Calculated properties

Compound, Symmetry, Case, Functional, Remark, Result, measured
half-Heusler TaFeSb, F-43m, +3% uniaxial strain along [110], DFT-PBE, -, static dielectric constant 37.7, -
TaNb₃S₈, P3m1, -, PET-OMat-S (machine-learned potential), doubtful: it includes the strain energy of another functional's geometry, formation energy -1.00 eV/atom, -
Ru₂Co₂CuAl₃, P2/m, -, DFT-PBE, -, density of states within about 0.2 eV of the Fermi level 0.958 states/eV per atom, -
cubic perovskite CaSnO3, Pm-3m, at 2.5 GPa, DFT-PBEsol, -, volume 12.9 Å³/atom, CaSnO3 (Pm-3m) at ambient pressure: volume 10.97 Å³/atom (diffraction)
Li₃Fe₃NiO₈, R3̄m, -, DFT-PBEsol, -, density of states within about 0.4 eV of the Fermi level 0.516 states/eV per atom; spin polarisation near the Fermi level -90.08 %; largest spin moment on one atom 1.042 μB, -
α-quartz germanium oxide, -, -, PET-MAD-S 1.6 (machine-learned potential), -, volume 13.7 Å³/atom, "volume 13.54 Å³/atom (298 K, diffraction)"
Ca₂BiNbO₆, Amm2, -, DFT-PBE, without LO-TO splitting, highest zone-center phonon 823 cm-1, -
CdHgZn₆S₈, P3m1, -, Stillinger-Weber (force field), -, elastic constant C44 24.23 GPa; Poisson's ratio (Hill average) 0.344; longitudinal speed of sound in a polycrystal 5.037 km/s; transverse speed of sound in a polycrystal 2.459 km/s; elastic Debye temperature 298.1 K, -
BaLi₂, P6/mmm, -, PET-OMat-S (machine-learned potential), -, elastic constant C44 8.64 GPa; Poisson's ratio (Hill average) 0.302; longitudinal speed of sound in a polycrystal 2.599 km/s; transverse speed of sound in a polycrystal 1.385 km/s; elastic Debye temperature 137.6 K, -
zinc blende mercuric selenide, -, "(001) biaxial strain, ε = -1.2%", DFT (LDA), -, lowest optical phonon at the zone centre (negative if imaginary) 136.8 cm⁻¹, -
cubic Laves phase lanthanum dialuminide, -, -, DFT-PBEsol, -, "density of states within about 0.2 eV of the Fermi level 0.642 states/eV per atom; Drude plasma energy (mean over directions) 3.732 eV; resistivity times mean free path, ρλ (mean over directions) 15.62 10⁻¹⁶ Ω m²", -
cubic BaTiO3, Pm-3m, +1.5% shear strain between [110] and [001], DFT-PBEsol, -, energy relative to the unstrained cell 0.994 meV/atom; shear stress 1.894 GPa, -